Simulation summary

We ran PET-OMAD-S (machine-learned potential) on fluorite-type PtAl2 (space group Fm-3m) (-3.6% uniaxial strain along [001]) and found that its lowest optical phonon at the zone centre (negative if imaginary) is 238.2 cm⁻¹. We ran PET-OMAD-S (machine-learned potential) on fluorite-type BaBr2 and found that its volume is 37 Å³ per atom. When BaBr2 (Pnma) is measured, the volume is 33.90 Å³/atom (diffraction). When L12 FePt3 (space group Pm-3m) (-1.6% biaxial strain in the (001) plane) is calculated with GGA-PBEsol (remark: not the ground state), the density of states within about 0.2 eV of the Fermi level is 1.175 states/eV per atom, the mean Fermi velocity is 3.079 10⁵ m/s, the spin polarisation near the Fermi level is -40.66 %, the largest spin moment on one atom is 3.235 μB, the energy relative to the unstrained cell is 8.159 meV/atom and the mean in-plane stress, positive in tension is -5.815 GPa. In experiments on unstrained FePt3 (Pm-3m), the ordered moment is 3.3 μB (for Fe, neutron diffraction). We ran LDA on Nb10FeRe (space group I4/mmm) and found that its density of states within about 0.4 eV of the Fermi level is 0.982 states/eV per atom, its spin polarisation near the Fermi level is 2.55 % and its largest spin moment on one atom is 0.931 μB. We ran HISS on In2Ga2AsSbP2 (space group Pm) and found that its computed band gap is 1.1 eV. We ran HSE on PdZn (space group P2_13) and found that its computed band gap is 0.0 eV. When K4BeP2 (space group R-3m) is calculated with r2SCAN+D3(BJ)-ATM, the highest zone-centre vibration of the computed cell is 883.0 cm⁻¹. We ran r²SCAN on Y4Hf3ZrAs4 (space group C2/m) and found that its mean distance from the As site to its 9 nearest neighbours is 2.951 Å. We ran r2SCAN+D3(BJ) on ZrSe3 (space group P2_1/m) (-2% uniaxial strain along [010]) (remark: without LO-TO splitting) and found that its highest zone-center phonon frequency is 305 cm⁻¹. Experiment gives unstrained ZrSe3 (monoclinic quasi-1D ZrSe3, P21/m) a highest zone-centre phonon of 302 cm⁻¹ (300 K, Raman scattering). When MgYNO (space group P4/mmm) is calculated with GGA-PBEsol, the computed smallest direct gap is 0.968 eV. When Li3Zr3PdPt2Ga3 (space group Imm2) is calculated with BLYP (remark: doubtful), the hole mass (harmonic mean over directions) is 0.847 m_e. We ran MACE-MPA-0 (machine-learned potential) on ScAlPAs (space group P3m1) and found that its lowest optical phonon at the zone centre (negative if imaginary) is 35.32 cm⁻¹. When SrSeO4 (space group I4_1/a) (-0.75% biaxial strain in the (001) plane) is calculated with PET-MAD-S 1.6 (machine-learned potential), the energy relative to the unstrained cell is 0.757 meV/atom and the mean in-plane stress, positive in tension is -1.195 GPa. When SrCa2LaNi (space group P4/mmm) (-0.75% biaxial strain in the (100) plane) is calculated with GGA-PBEsol (remark: without LO-TO splitting), the highest zone-center phonon frequency is 202 cm⁻¹. We ran r²SCAN on ScCuGa2 (space group R-3m) and found that its volume is 17 Å³ per atom. When CaAuB (space group P-6m2) (on the lattice of CaIrB) is calculated with r2SCAN+rVV10 (remark: doubtful), the mean Fermi velocity is 6.012 10⁵ m/s. When Ti2TaSb (space group P4/mmm) is calculated with r²SCAN (remark: without LO-TO splitting), the highest zone-center phonon frequency is 258 cm⁻¹. When VHfS4 (space group P-6m2) (on the lattice of WHfS4) is calculated with r2SCAN+D3(BJ), the density of states within about 0.2 eV of the Fermi level is 0.078 states/eV per atom, the spin polarisation near the Fermi level is 75.03 % and the largest spin moment on one atom is 1.079 μB. We ran HSE on TaNbV4 (space group F-43m) (on the lattice of ZrNbV4) and found that its density of states within about 0.2 eV of the Fermi level is 1.432 states/eV per atom. We ran LDA on Na2HgTe2 (space group I4/mmm) (remark: doubtful) and found that its hole mass (harmonic mean over directions) is 0.659 m_e. When HfMn2O6 (space group P-31m) is calculated with r2SCAN+rVV10 (remark: not the ground state), the formation energy is -2.7 eV per atom. We ran BEEF-vdW on SrCO3 (space group R3m) (-1% uniaxial strain along [1-100]) and found that its lowest optical phonon at the zone centre (negative if imaginary) is 65.18 cm⁻¹. We ran DD-r2SCANH on SiGe3N4O2 (space group P1) and found that its computed band gap is 5.8 eV. We ran HSE on Cu2SiS2Se (space group Imm2) and found that its computed band gap is 1.3 eV.